Simulation summary

MnNi$_{9}$Pt$_{2}$ in P2/m; PBEsol; density of states within about 0.4 eV of the Fermi level 1.373 states/eV per atom; spin polarisation near the Fermi level -33.81 %; largest spin moment on one atom 3.081 μB
GeSSe in Cc; PBEsol; bulk modulus 20 GPa
O$_{4}$TaTi in P4/mmm; r2SCAN (remark: doubtful); density of states within about 0.4 eV of the Fermi level 0.547 states/eV per atom; spin polarisation near the Fermi level 83.22 %
GaAlO3 in R3c; LDA; volume 9 Å³ per atom
As$_{4}$Ca$_{4}$GaLi(010) in Cm, t$_{film}$ = 6.4 Å; PBE+D3(BJ); ionization potential 3.6 eV
NaSi$_{2}$ in P4$_{1}$32, neutral V$_{\mathrm{Na}}$, 24-site supercell, μ_Na at the Na-rich limit; AM05 (remark: doubtful: it includes the strain energy of another functional's geometry); formation energy 1.8 eV
BrCl$_{5}$Cs$_{2}$Pb$_{2}$ in I4/mmm; PBEsol; density 4.295 g/cm³; mean distance to the nearest neighbour 3.053 Å; lattice constant a 7.937 Å; lattice constant c 11.51 Å; mean distance from Br to its 2 nearest neighbours 2.939 Å; mean distance from Cl to its 2 nearest neighbours 2.808 Å
C$_{2}$NbTa(11$\bar{2}$0) in P$\bar{6}$m2, t$_{film}$ = 5.5 Å; PBE; density of states within about 0.2 eV of the Fermi level 0.256 states/eV per atom
ClIn, (001)-oriented slab, ~9 Å thick; HSE06; calculated smallest direct gap 2.466 eV
O$_{5}$Se$_{2}$Zn in Pbcn, Cl$_{\mathrm{O}}$ (site 1 of 3), sublattice concentration 1/20; revPBE+D3(BJ) (remark: doubtful: it includes the strain energy of another functional's geometry); substitution energy 1.7 eV
SbTe$_{2}$Tl(11$\bar{2}$0) in R$\bar{3}$m, t$_{film}$ = 11.2 Å; HSE06; electron affinity 4.2 eV
Ge$_{4}$HfSi$_{4}$Ti$_{2}$V in C222; PBE; density of states within about 0.4 eV of the Fermi level 0.344 states/eV per atom; energy of mixing from TiVGe2Si2 and TiHfGe2Si2 in the F222 structure -2.620 meV/atom
O$_{2}$Sn, (010)-oriented slab, ~12 Å thick; PBEsol; ionization potential 7.3 eV
BrPZn$_{2}$ in R3m, neutral P$_{\mathrm{Br}}$, 28-atom simulation cell; PBEsol; mean outward shift of the defect site's first shell of neighbours -0.426 Å; largest shift of a host atom 0.630 Å
O$_{2}$Ru(110) in I4$_{1}$/amd, t$_{film}$ = 6.7 Å; PW91; work function 4.8 eV [expt.: O2Ru (P42/mnm): work function 5.1 eV]
MnCoSn2 in Fm-3m, Pb substituting for Sn, 25% Pb; PBEsol (remark: not the ground state); lattice constant a 6.449 Å; mean distance from the doped site to its 8 nearest neighbours 2.900 Å
As$_{2}$Ga$_{5}$P$_{2}$Sb(010) in Cm, t$_{film}$ = 8.0 Å; LDA (remark: doubtful: it includes the strain energy of another functional's geometry); surface energy 0.8 J/m²
CSi in Cm, neutral V$_{\mathrm{C}}$ (next to 3 C), 30-atom simulation cell; LDA (remark: doubtful); density of states within about 0.4 eV of the Fermi level 0.182 states/eV per atom
hexagonal La$_{2}$O$_{2}$S in P$\bar{3}$m1; PBE0@PBE; calculated smallest direct gap 5.525 eV
zinc-blende BP(110) in F$\bar{4}$3m, t$_{film}$ = 8.0 Å; HSE06; calculated smallest direct gap 2.033 eV [expt.: BP (F-43m): smallest direct gap 4.25 eV (film, photo- and electroreflectance)]
Co$_{2}$Fe$_{2}$Mn in Immm; MEAM (force field); lowest optical phonon at the zone centre (negative if imaginary) 54.62 cm⁻¹
Co$_{2}$Si$_{2}$TiV(010) in P2$_{1}$/m, t$_{film}$ = 7.3 Å; PBE; density of states within about 0.2 eV of the Fermi level 1.187 states/eV per atom
NRuW in P4/nmm; PBEsol; formation energy -0.1 eV per atom
spinel ZnIn2O4 in Fd-3m; PBEsol; lattice constant a 8.934 Å
O$_{6}$Pb$_{2}$TiZr in I4mm, N$_{\mathrm{O}}$ (site 1 of 3), with 8.33% nitrogen; PBE+U; net spin moment of the cell 1 μB; largest spin moment on one atom 0.606 μB
Si4GeC3 in P-43m; r2SCAN; volume 13 Å³ per atom
α-Ga(010), t$_{film}$ = 15.3 Å; PBEsol; work function 4.6 eV [expt.: Ga (Cmce): work function 4.19 eV]
AlLi$_{3}$Mo$_{2}$O$_{6}$(100) in C2/m, t$_{film}$ = 4.5 Å; LDA; work function 4.2 eV
CMo$_{2}$NTi$_{2}$ in Imm2; SevenNet-0 (machine-learned potential); bulk modulus 207 GPa
zinc-blende AlAs in F-43m, Sn substituting for As, 1 in 16; revPBE; calculated widest gap near the Fermi level 1.024 eV; calculated gap between filled and empty levels 0.000 eV [expt.: undoped AlAs (F-43m): band gap 2.2 eV (298 K)]
CdO$_{2}$Zn in P$\bar{4}$m2, Al$_{\mathrm{Zn}}$, sublattice concentration 1/8; PBEsol (remark: doubtful); substitution energy -3.8 eV
AlSb(110) in F$\bar{4}$3m, t$_{film}$ = 10.9 Å; PET-OMat-S (machine-learned potential); surface energy 0.5 J/m²